DFT results

TaMo, (100) film, about 10 Å thick, with Ti for the outermost Ta by DFT-PBE -> E_vac − EF 3.63 eV
Pt2Ni3Cu (#10), (0 0 1)-oriented surface, 6.2 Å slab by DFT (LDA) -> E_vac − EF 5.81 eV
marcasite-type osmium diantimonide, (1 0 0)-oriented surface, 11.9 Å slab by DFT (r2SCAN) -> E_vac − EF 4.64 eV
AlW2 (Fmmm), (001) surface, 6.5 Å film by DFT-PBE -> E_vac − EF 5.61 eV
ordered FeSe0.5S0.5, atomically thin sheet by DFT (r2SCAN) -> E_vac − EF 4.68 eV
rock-salt TiN (Fm-3m), (001) surface, 6.4 Å film by DFT-PBEsol -> E_vac − EF 2.99 eV; vs experiment: TiN (Fm-3m): work function 3.75 eV
TiWSi4 (#22), (1 1 0)-oriented surface, 8.0 Å slab by optB86b-vdW -> E_vac − EF 4.48 eV
aluminum (#225), (1 1 0)-oriented surface, 14.2 Å slab by WC -> E_vac − EF 4.11 eV; vs experiment: work function 4.06 eV (fcc, (110) face)